r2SCAN meta-GGA gives Sc₆Ru₂In (Immm) a volume of 21 Å³ per atom. r²SCAN+rVV10 predicts that InPBr (P-3m1) has a calculated least direct gap of 0.60 eV. HSE06 hybrid DFT gives K₂Cu₂GeS₄ (C222) a volume of 22 Å³ per atom. r²SCAN+U predicts that Ag3Ni2F7 (I4/mmm) has a calculated least direct gap of 2.07 eV. r2SCAN meta-GGA predicts that half-Heusler HfPdSn has a density of 10.60 g/cm³, an energy above competing phases of -172 meV/atom and a cohesive energy of 5.35 eV/atom. a fit to the RPA's screening (on r²SCAN's bands) gives LiGaSnSe₄ (I4̄) an inverse range of the screening of 1.17 Å⁻¹. r2SCAN meta-GGA gives Mn₄GeSb₃ (P6₃/mmc) a largest atomic moment of 3.80 μB, a magnetisation of 1.02 T, a size of the spin polarisation at Fermi level of 14 % and a lead of parallel spins over the best other order of 85 meV per magnetic atom. r2SCAN meta-GGA gives NaMoF₄ (I4₁md) a largest atomic moment of 1.61 μB, a magnetisation of 0.00 T and a lead of parallel spins over the best other order of -16 meV per magnetic atom. a learned potential, quasi-harmonic to first order, on a structure that the potential relaxed and DFT didn't predicts that Fe2Mo3O12 (Pbcn) has a mean linear thermal expansion at 300 K by a learned potential of 1.5 10⁻⁶/K, a mean linear thermal expansion from 300 to 1000 K by a learned potential of 2.8 10⁻⁶/K, a mean Grüneisen parameter at 300 K by a learned potential of 0.08, a thermal pressure coefficient at 300 K by a learned potential of 0.15 MPa/K, a thermal expansion along a at 300 K by a learned potential of 4.8 10⁻⁶/K and a thermal expansion along b at 300 K by a learned potential of 5.6 10⁻⁶/K. Measurements on it find a linear thermal expansion coefficient of -14.82 10⁻⁶/K (orthorhombic, above the phase transition, bulk dilatometric value, thermodilatometry). r2SCAN meta-GGA gives AcAlGe (P6̄m2) a density of 7.00 g/cm³, an energy above competing phases of 7 meV/atom, a cohesive energy of 4.37 eV/atom and a states at Fermi level of 0.22 per eV per atom. r²SCAN+rVV10 gives cubic perovskite cesium germanium triiodide a volume of 41 Å³ per atom. Measurements on CsGeI3 (R3m) find a volume of 42.79 Å³/atom (293 K, diffraction). DFT (PBE) gives KMnCl3 (Pnma) a volume of 25 Å³ per atom. r2SCAN meta-GGA gives VClF2 (I41/amd) a largest atomic moment of 1.51 μB, a magnetisation of 0.30 T and a lead of parallel spins over the best other order of 13 meV per magnetic atom. DFT (PBE) predicts that Ti₃Ta₂Os₅ (P4/mmm) has a formation energy of -0.5 eV per atom. r2SCAN meta-GGA gives LiCo₂BO₄ (I4̄2m) a net magnetic moment of 0.0 μB per atom. r2SCAN meta-GGA gives Pb₄MgTiNb₂O₁₂ (Pmm2) a net magnetic moment of 0.0 μB per atom.